Computed values

[HSE12s] intermetallic La2PdGa10, (101) thin film, about 13 Å thick (on the ordered crystal's own axes), with Al for the outermost Ga: work function = 4.08 eV
[HSE06] hafnium tin selenide (HfSnSe4) (P-3m1), arsenic-on-selenium substitution (next to 3 Sn), 1 in 16 (remark: doubtful: the k-mesh, or the interpolation on it, may be too coarse): theoretical widest gap near the Fermi level = 0.374 eV, net spin moment of the cell = 1 μB, largest spin moment on one atom = 0.276 μB
[WC] intermetallic Ca2PdAu3In2 (P3m1), neutral gold vacancy (next to 1 Au, 4 Ca, 3 In and 3 Pd), 32-atom cell: density of states within about 0.4 eV of the Fermi level = 0.446 states/eV per atom
[PBEsol] Pt2Ge (P31m), Zn substituting for Ge (site 1 of 2), 1 in 18: lattice constant a = 6.743 Å, lattice constant c = 3.472 Å, mean distance from the doped site to its 9 nearest neighbours = 2.589 Å, change in volume per atom = -0.108 %
[PBEsol] zirconium titanate (Pmma): formation energy = -3.22 eV/atom; vs observed: ZrTiO4 (alloy, Pbcn): formation enthalpy = -2024 kJ/mol (298.15 K, oxide-melt solution calorimetry)
[HSE06+D3] BiSbSe3 (Cm): mean distance from Bi to its 6 nearest neighbours = 2.943 Å, mean distance from Sb to its 6 nearest neighbours = 2.890 Å
[HSE06] cesium gold cadmium oxide (Cs2AuCdO) (P-1), neutral gold antisite on the cadmium site, 30-atom cell: density of states within about 0.4 eV of the Fermi level = 0.114 states/eV per atom
[SCAN+rVV10] MgCd2ZnTe2S2 (Cmm2): energy of mixing from MgCd2ZnTe4 and MgCd2ZnS4 in the P-42m structure = 47.35 meV/atom
[r²SCAN] intermetallic Mn2CoPd2Ni3 (Pmm2): density of states within about 0.4 eV of the Fermi level = 0.605 states/eV per atom, spin polarisation near the Fermi level = -45.66 %, largest spin moment on one atom = 3.962 μB
[r2SCAN+D4] strontium oxyorthosilicate (P4/ncc), rubidium-on-strontium substitution (6-fold site), 1 in 12: substitution energy = 4.71 eV
[r²SCAN] marcasite-type nickel diselenide, (001) face, 9.1 Å film: work function = 4.97 eV
[mTASK] IrRh8 (I4/mmm), (001) surface, 3.8 Å film: theoretical band gap = 0.00 eV